Computed values

Q: What does DFT (PBE) give for gamma-Sn3N4 (sheared by +5.4% between the [110] and [001] axes)?
A: The avg. NN distance rNN is 2.142 Å, the minimum distance from N to its nearest neighbors is 2.095 Å and the longest N–X distance (X = first-shell neighbor) is 2.210 Å.

Task: estimate the DFT-LDA result for GeZr3O8 (Pmm2, no. 25).
Answer: V/N 10.7 Å³ per atom
Experiment gives GeZr3O8 (I-42m) a volume of 10.91 Å³/atom (diffraction).

Task: estimate the DFT (PBEsol) result for LiDyPd4 intermetallic (F-43m, no. 216) (under biaxial strain of -2.25% in the (001) plane).
Answer: net spin moment 0.79 Bohr magnetons per atom

Q: What does PET-OMAD-S+D3(BJ) (machine-learned potential) give for ordered Ga0.75Al0.25P0.75As0.25 (Amm2, no. 38) (uniaxially strained by +2.4% along [100], zero transverse strain)?
A: The energy difference ΔE with respect to the unstrained lattice is 5.058 meV atom⁻¹ and the uniaxial stress (tension positive) is 3.297 GPa.

Task: estimate the GW (G₀W₀@PBE) result for aluminum niobium oxide (AlNbO4) (P-4m2, no. 115).
Answer: calculated electronic band gap 3.63 eV

Q: What does DFT (PBEsol) give for VSn2 (P6422) (+3.6% uniaxial strain along [0001])?
A: The ⟨ε⊥⟩ is -0.735 %.

Task: estimate the SCAN result for cubic KPbCl3.
Answer: E_form -1.61 eV atom⁻¹

Q: What does DFT (PBEsol) give for a 2D slab of ordered Sn0.5Ge0.5Bi2Te4 (uniaxial strain of +2% in the sheet plane, transverse to the shortest primitive vector)?
A: The energy difference ΔE with respect to the unstrained lattice is 2.021 meV atom⁻¹ and the uniaxial stress as force per unit width (positive for tension) is 1.477 N/m.

Q: What does HSEsol give for a 2D slab of ordered W0.5Mo0.5O3 (remark: doubtful)?
A: The valence band maximum below the vacuum level is 9.30 eV.

Task: estimate the r2SCAN+D3(BJ) result for ordered In0.5Ga0.5Se0.75Te0.25 (P3m1, no. 156) (sheared by +2.25% between the [1-100] and [0001] axes).
Answer: avg. NN distance rNN 2.582 Å, minimum distance from Ga to its nearest neighbors 2.438 Å and longest Ga–X distance (X = first-shell neighbor) 2.637 Å

Q: What does DFT (PBEsol) give for WO3 (P4/nmm) (remark: doubtful)?
A: The avg. NN distance rNN is 1.823 Å and the d_min(W–any atom) is 1.748 Å.

Q: What does DFT (PBEsol) give for Na2H3CO4F (P21/m, no. 11) (remark: doubtful)?
A: The directionally averaged hole effective mass (harmonic mean) is 5.335 m0.

Q: What does DFT (PBEsol) give for Al3As2Sb (P3m1, no. 156)?
A: The directionally averaged hole effective mass (harmonic mean) is 0.225 m0, the isotropic shear modulus μ (Hill approximation) is 34.81 GPa, the Young's modulus (Voigt–Reuss–Hill average) is 88.44 GPa, the c11 is 116.4 GPa and the c12 is 40.15 GPa.

Task: estimate the r2SCAN meta-GGA result for Ge8Si7C (Cm) (-1.6% uniaxial strain along [001]).
Answer: electronic density of states near the Fermi level (within about 0.4 eV) 0.067 states/eV per atom

Q: What does DFT (PBEsol) give for ordered Mg0.5Cd0.5Te (R3m, no. 160)?
A: The V/N is 33.8 Å³ per atom.

Task: estimate the DFT (PBEsol) result for ordered Ge0.5Si2.5N4 (Pm, no. 6) (under biaxial strain of -3% in the (001) plane).
Answer: unit cell dimension a 7.448 Å, lattice constant b 2.851 Å, cell length c 7.780 Å, calculated density 3.722 g/cc, avg. NN distance rNN 1.722 Å and minimum distance from Si to its nearest neighbors 1.705 Å

Q: What does DFT-LDA give for cinnabar-type HgSe (under biaxial strain of +1% in the (0001) plane)?
A: The calculated minimum direct energy gap is 0.639 eV.
Measurements on unstrained HgSe (F-43m) find a band gap of 0.0 eV (zero-gap material).

Q: What does AM05 give for Hf2MnNi intermetallic (P4/mmm, no. 123) (at the lattice parameters of Hf2RuNi)?
A: The electronic density of states near the Fermi level (within about 0.2 eV) is 0.767 states/eV per atom and the mean magnitude of the group velocity on the Fermi surface is 3.448 10⁵ m/s.

Task: estimate the PET-OMat-S (machine-learned potential) result for hafnium niobium nitride (Hf2Nb2N3) (R3m, no. 160).
Answer: V/N 12.8 Å³ per atom

Q: What does PBE+D3(BJ) give for W2Mo2SSe7 (Cm) (+1.5% biaxial strain in the (100) plane)?
A: The V/N is 20.0 Å³ per atom.

Q: What does DFT (PBE) give for Dy3NiGaSe7 (P63)?
A: The unit cell dimension a is 9.995 Å and the cell length c is 6.495 Å.

Q: What does PBEsol+U give for sodium lanthanum titanium oxide (NaLaTi2O6) (I-42m, no. 121) (biaxially strained by +2.4% in the (001) plane, cell otherwise fixed)?
A: The calculated electronic band gap is 2.24 eV.

Q: What does SevenNet-l3i5 (machine-learned potential) give for L10 PtZn (under biaxial strain of +1% in the (001) plane)?
A: The lowest q = 0 optical phonon frequency ν_opt (minus sign if imaginary) is 135.2 cm⁻¹.

Q: What does r2SCAN+rVV10 give for FeNi2O3 (P-3m1) (+1.6% biaxial strain in the (10-10) plane, other dimensions held) (remark: not the ground state)?
A: The electronic density of states near the Fermi level (within about 0.2 eV) is 0.467 states/eV per atom, the spin polarisation of the electronic states near the Fermi level is -100 % and the highest spin moment of any atom is 3.741 μ_B.